DFT results

Experimentally, LiCa3OsO6 (R-3c) has an ordered moment of 2.2 μB (for Os, neutron powder diffraction).
Task: estimate the BLYP result for LiCa3OsO6 in R-3c.
Answer: spin magnetic moment of Os 1.26 μB

When ZnF2 (P42/mnm) is measured, the highest zone-centre phonon is 522 cm⁻¹ (rutile, single crystal, B2g mode).
Q: What does PBEsol give for rutile ZnF2 in P42/mnm (remark: without LO-TO splitting)?
A: The maximum zone-center phonon frequency (no LO-TO splitting) is 504 cm^-1.

When InBr (Cmcm) is measured, a = 4.46, b = 12.39, c = 4.73 Å (diffraction, on the paper's own axes).
Task: estimate the BLYP result for indium monobromide (InBr) in Cmcm, no. 63 (remark: it relaxed far from the starting structure).
Answer: lattice parameter a 4.855 Å, b 23.321 Å and c-axis lattice parameter 4.857 Å

Experiment gives RuGa (Pm-3m) a = 3.01 Å (diffraction).
Q: What does BLYP give for CsCl-type RuGa?
A: The lattice parameter a is 3.080 Å.

In experiments on GaS (P63/mmc), the volume is 21.57 Å³/atom (diffraction).
Q: What does revPBE give for beta-GaS in P63/mmc (remark: it relaxed far from the starting structure)?
A: The V/N is 30.0 Å3/atom.

When NiF2 (P42/mnm) is measured, the volume is 11.12 Å³/atom (diffraction).
Task: estimate the r2SCAN+D3 result for rutile NiF2 in P42/mnm.
Answer: V/N 10.9 Å3/atom

When TbB2 (P6/mmm) is measured, a = 3.296, c = 3.889 Å (diffraction).
Task: estimate the PBE result for TbB2 in P6/mmm.
Answer: lattice parameter a 3.301 Å and c-axis lattice parameter 3.905 Å

Task: estimate the r2SCAN+D4 result for Lu5Sn3 in P6_3/mcm, no. 193.
Answer: lattice parameter a 8.697 Å and c-axis lattice parameter 6.335 Å

Q: What does MACE-MPA-0 (a learned potential that was trained on PBE), at its own relaxed structure and not DFT's give for B19 TiPt in Pmma, no. 51?
A: The formation energy per atom is -0.94 eV/atom.

When MnTiO3 (R-3) is measured, a = 5.137 Å (ilmenite, 298 K).
Task: estimate the revTPSS result for pyrophanite (manganese(II) titanate).
Answer: lattice parameter a 5.118 Å and c-axis lattice parameter 14.189 Å

Q: What does PBEsol give for TiAu2 in I4/mmm, no. 139?
A: The spin magnetic moment of Ti is 0.35 μB.

Experiment gives BaGa4Se7 (Pc) a band gap of 2.73 eV.
Q: What does evGW0 give for BGSe (BaGa4Se7) in Pc, no. 7 (using the r2SCAN-rVV10 relaxed structure)?
A: The calculated lowest direct bandgap is 3.24 eV.

Experimentally, ZnCo2O4 (Fd-3m) has a = 8.124 Å (spinel).
Task: estimate the r²SCAN result for zinc cobaltite (ZnCo2O4) in Fd-3m, no. 227.
Answer: lattice parameter a 8.067 Å

Task: estimate the r2SCAN+D3 result for AlV4S8 in F-43m.
Answer: spin magnetic moment of V 1.15 μB

Experiment gives PbBiO2Cl (Cmcm) a = 5.627, b = 12.425, c = 5.575 Å (diffraction, on the paper's own axes).
Q: What does RPBE give for PbBiO2Cl in Cmcm?
A: The lattice parameter a is 5.802 Å, the b is 13.178 Å and the c-axis lattice parameter is 5.724 Å.

Experiment gives Zr3Al (Pm-3m) a volume of 21.18 Å³/atom (diffraction).
Task: estimate the PBE result for Zr3Al in Pm-3m, no. 221.
Answer: V/N 21.0 Å3/atom